Simulation summary

r2SCAN meta-GGA predicts that monoclinic ZrTaTi2Ge2Si6 in C2 has a N(E) within ~0.4 eV of E_F of 0.262 states/eV per atom.
PET-OMat-S (machine-learned potential) gives monoclinic Sr3Zr3Co2Ni2 in Cm ((100)-plane biaxial strain: +1%, cell clamped out of plane) a strain energy of 1.361 meV atom⁻¹ and a ⟨σ_∥⟩ (tension positive) of 0.865 GPa.
r2SCAN meta-GGA gives monoclinic Al4SnO8 in C2/m (remark: doubtful: it includes the strain energy of another functional's geometry) a formation energy from the elements of -2.9 eV per atom.
HSE06 hybrid DFT gives a freestanding sheet of ordered Sn0.5Ge0.5S0.5Se1.5 (remark: doubtful) an E_vac − E_CBM of 5.4 eV.
Experimentally, unstrained BaO2 (I4/mmm) has a volume of 16.52 Å³/atom (diffraction). PET-OMat-S (machine-learned potential) gives tetragonal BaO2 in I4/mmm (-1.5% uniaxial strain along [110]) an atomic volume of 17 A^3/atom.
mBJ predicts that tetragonal ordered Sn0.5Ge0.5S2 in I-4 (+2.4% [100] uniaxial strain) has an electron effective mass of 0.57 m_0.
PET-OMat-S+D3(BJ) (machine-learned potential) predicts that rock-salt YN in Fm-3m (-0.8% [110] uniaxial strain) has a wavenumber of the lowest-lying optical phonon at the Brillouin zone centre (negative if imaginary) of 176.8 cm^-1.
DFT (PBE) predicts that α-GaAsO4 (biaxially strained by -3% in the (11-20) plane) has a strain energy of 6.694 meV atom⁻¹ and a ⟨σ_∥⟩ (tension positive) of -2.292 GPa.
GFN1-xTB (tight binding) gives WMoS2Se2 in P3m1 (-1% biaxial strain in the (0001) plane) (remark: without LO-TO splitting) a highest optical phonon frequency at Γ of 424 cm^-1.
When Ge (Fd-3m) is measured, the shear modulus is 54.5 GPa (isotropic aggregate from single-crystal data), the Young's modulus is 133 GPa (polycrystal, 298 K), the Poisson's ratio is 0.27 (diamond, 300 K) and the Knoop hardness is 7.65 GPa. DFT (PBEsol) gives diamond-cubic Ge a N(E) within ~0.2 eV of E_F of 0.018 states/eV per atom, a G_H of 47.55 GPa, a Young's modulus (Voigt–Reuss–Hill average) of 115.8 GPa, a relative energy E_rel (reference: Pm-3m structure) of -184.3 meV atom⁻¹, a Voigt-Reuss-Hill Poisson ratio ν_VRH of 0.218 and a hardness (Vickers, empirical estimate) of 7.179 GPa.
Experimentally, InP (P63mc) has a band gap of 1.42 eV (nanostructure, 300 K, photoluminescence). PBE0 gives wurtzite InP a computed energy gap of 2.3 eV.
DFT (PBEsol) gives orthorhombic TaNb5N6 in Pmm2 (biaxially strained by -1% in the (100) plane) a maximum first-shell bond length around tantalum of 2.203 Å and a (100) out-of-plane strain of 0.649 %.